First-principles data

- Cu(111) surface alloy with 25 at.% Mn in the outermost layer: r2SCAN+rVV10 (remark: the added element's arrangement is assumed) work function 4.7 eV
- orthorhombic dinickel silicide (Ni$_{2}$Si) (Pnma, No. 62), (100) surface, outer planes as cut: Ni/Ni/Si/Si at depths of 0.0/0.6/0.9/1.2 Å, axes: 5.0 × 3.7 × 7.0 Å: RPBE//rev-vdW-DF2 (remark: not checked against measurements) work function 4.6 eV [measured: Ni2Si (Pnma): work function = 4.9 eV]
- bare Ag(111): PBEsol on r2SCAN+rVV10 geometries work function 4.6 eV
- pseudomorphic Ta_2ML/Mo(110) surface: RPBE (remark: the added element's arrangement is assumed) work function 4.8 eV
- NiSi (Pnma), (201) surface, outer planes as cut: Ni/Si/Si/Ni at depths of 0.0/0.4/0.6/1.0 Å, axes: 5.2 × 3.4 × 5.6 Å: r2SCAN+rVV10//rev-vdW-DF2 (remark: not checked against measurements) work function 4.9 eV [measured: NiSi (Pnma): work function = 4.82 eV]
- cubic nickel monoaluminide (NiAl) (Pm-3m, No. 221), (2 -1 1) face, unreconstructed, vicinal to Al-ended (100), lowest-energy edge termination in PBEsol at midway chemical potentials, whose least coordinated atom is Al with 6 neighbours, stoichiometric: GGA-PBEsol (remark: not checked against measurements) work function 4.0 eV
- Ir (Fm-3m), (100) surface, unreconstructed: RPBE on rescaled PBEsol geometries (remark: not checked against measurements) work function 5.4 eV [measured: Ir (fcc, Fm-3m): work function = 5.67 eV ((100) face, field emission retarding potential)]
- Co(0001) with a quarter monolayer of C: r2SCAN+rVV10 (remark: the added element's arrangement is assumed) work function 5.6 eV
- hexagonal WAl$_{5}$ (P6$_{3}$22, No. 182), (10-11) surface, outer planes as cut: Al/Al/Al/W at depths of 0.0/0.3/0.7/1.0 Å: RPBE//rev-vdW-DF2 (remark: not checked against measurements; the surface reconstructs far from this termination) work function 4.2 eV
- nickel disilicide (NiSi$_{2}$), (132) surface, fluorite structure, unreconstructed, vicinal to (111), terraces terminated by a complete Si-Ni-Si trilayer, second most stable edge termination in PBEsol at mid-range chemical potentials, lowest-coordinated atom 5-fold Si, Si excess of 1 per period relative to bulk plus terraces: LDA on rescaled PBEsol geometries (remark: not checked against measurements) work function 4.9 eV
- orthorhombic iridium monosilicide (IrSi) (Pnma, No. 62), (011) surface, outer planes as cut: Si2/Ir2/Ir2/Si2 at depths of 0.0/0.8/1.1/1.8 Å, axes: 5.6 × 3.3 × 6.3 Å: r2SCAN+rVV10//rev-vdW-DF2 (remark: not checked against measurements) work function 4.9 eV [measured: IrSi (Pnma): work function = 5.08 eV (photoemission in UHV)]
- hexagonal ruthenium (Ru) (P6$_{3}$/mmc, No. 194), (6-1-50) surface, vicinal surface without reconstruction, (10-10) terraces ending in two closely spaced planes, edge termination ranked second in stability by PBEsol, whose most undercoordinated atom is 5-coordinate Ru: RPBE on rescaled PBEsol geometries (remark: not checked against measurements) work function 4.4 eV [measured: Ru (hcp, P63/mmc): work function = 4.71 eV (298 K)]
- cubic aluminum (Al) (Fm-3m, No. 225), (223) surface, vicinal to (111), no surface reconstruction: r2SCAN+rVV10 on rescaled PBEsol geometries (remark: not checked against measurements) work function 4.2 eV [measured: Al (Fm-3m): work function = 4.08 eV (approximate, electrode metal)]
- one layer of pseudomorphic Pd on W(110): r2SCAN+rVV10 (remark: the added element's arrangement is assumed) work function 4.4 eV
- monoclinic CuAl (C2/m, No. 12), (100) surface, outer planes as cut: Al/Cu/Cu/Al at depths of 0.0/0.9/1.0/1.9 Å, axes: 12.1 × 4.1 × 6.9 Å: r2SCAN+rVV10//rev-vdW-DF2 (remark: not checked against measurements) work function 4.2 eV
- orthorhombic rhodium silicide (RhSi) (Pnma, No. 62), (111) surface, outer planes as cut: Rh/Rh/Si/Rh at depths of 0.0/0.2/1.1/1.2 Å, axes: 5.6 × 3.1 × 6.4 Å: optB88-vdW//rev-vdW-DF2 (remark: not checked against measurements) work function 4.7 eV
- tetragonal tantalum trialuminide (Al$_{3}$Ta) (I4/mmm, No. 139), (101) surface, outer planes as cut: Al/Al/Al/Ta at depths of 0.0/0.9/1.8/2.6 Å, axes: 3.8 × 3.8 × 8.6 Å: rev-vdW-DF2 (remark: not checked against measurements) work function 4.8 eV [measured: Al3Ta (phase not stated): work function = 3 eV (1500 K, approximate)]
- WSi2 (I4/mmm), (112) surface, outer planes as cut: Si/Si/W/Si at depths of 0.0/0.7/1.3/2.0 Å, axes: 3.2 × 3.2 × 7.9 Å: rev-vdW-DF2 (remark: not checked against measurements) work function 4.7 eV [measured: WSi2 (I4/mmm): work function = 4.7 eV (300 K)]
- clean Pd(111): RPBE on r2SCAN+rVV10 geometries work function 5.1 eV
- cubic PdAl (P2$_{1}$3, No. 198), (110) surface, outer planes as cut: AlPd/Pd/Pd/AlPd at depths of 0.0/0.7/1.0/1.7 Å: optB88-vdW//rev-vdW-DF2 (remark: not checked against measurements) work function 4.7 eV
- cobalt disilicide (CoSi$_{2}$), (153) surface, structure: fluorite (C1), reconstruction: none, vicinal to: (111), terrace termination: full Si-Co-Si layer, edge termination: lowest in PBEsol energy at mid-range μ, least coordinated atom: Si (CN 5), Si surplus over bulk and terraces: 1 per period: LDA on rescaled PBEsol geometries (remark: not checked against measurements) work function 5.0 eV
- Pt(110): GGA-PBEsol work function 5.3 eV
- scandium trialuminide (Al$_{3}$Sc), (223) surface, L12 structure, unreconstructed, vicinal to (111), lowest-energy edge termination in PBEsol at midway chemical potentials, whose least coordinated atom is Sc with 7 neighbours, with 0.33 more Sc atoms per period than the crystal and its terraces would have: GGA-PBEsol (remark: not checked against measurements) work function 4.1 eV
- Rh(111) surface alloy with 25 at.% Co in the outermost layer: RPBE (remark: the added element's arrangement is assumed) work function 4.8 eV
- cubic platinum dialuminide (PtAl$_{2}$) (Fm-3m, No. 225), (111) surface, outer planes as cut: Pt/Al/Al/Pt at depths of 0.0/0.9/2.6/3.4 Å: r2SCAN+rVV10//rev-vdW-DF2 (remark: not checked against measurements) work function 4.6 eV
- hexagonal niobium disilicide (NbSi$_{2}$) (P6$_{4}$22, No. 181), (11-21) surface, outer planes as cut: NbSi/Si/Si/NbSi at depths of 0.0/0.1/1.5/1.6 Å: RPBE//rev-vdW-DF2 (remark: not checked against measurements) work function 4.1 eV [measured: NbSi2 (P6222): work function = 4.19 eV (298 K)]
- Ni2Al3 (P-3m1), (11-21) surface, outer planes as cut: Ni/Al/Ni/Al at depths of 0.0/0.3/0.5/0.9 Å, axes: 4.0 × 4.0 × 4.9 Å: optB88-vdW//rev-vdW-DF2 (remark: not checked against measurements) work function 4.6 eV
- tetragonal pentamolybdenum trisilicide (Mo$_{5}$Si$_{3}$) (I4/mcm, No. 140), (100) surface, outer planes as cut: Mo2/Si2/Mo2/Mo2Si2 at depths of 0.0/0.6/1.4/2.2 Å, axes: 9.7 × 9.7 × 4.9 Å: RPBE//rev-vdW-DF2 (remark: not checked against measurements) work function 4.4 eV
- orthorhombic titanium monosilicide (TiSi) (Pnma, No. 62), (011) surface, outer planes as cut: Ti2/Si2/Si2/Ti2 at depths of 0.0/0.8/1.4/2.2 Å, axes: 6.5 × 3.6 × 5.0 Å: rev-vdW-DF2 (remark: not checked against measurements) work function 3.8 eV
- orthorhombic Rh$_{2}$Si (Pnma, No. 62), (110) surface, outer planes as cut: Rh/Rh/Rh/Si at depths of 0.0/0.2/0.6/0.8 Å, axes: 5.5 × 3.9 × 7.4 Å: RPBE//rev-vdW-DF2 (remark: not checked against measurements) work function 4.4 eV
- Ta(110) surface alloy with 25 at.% Pb in the outermost layer: RPBE (remark: the added element's arrangement is assumed) work function 4.0 eV
- bare cubic TaN(100), distorted: RPBE (remark: a soft, vacancy-free slab, unlike the real crystal) work function 3.2 eV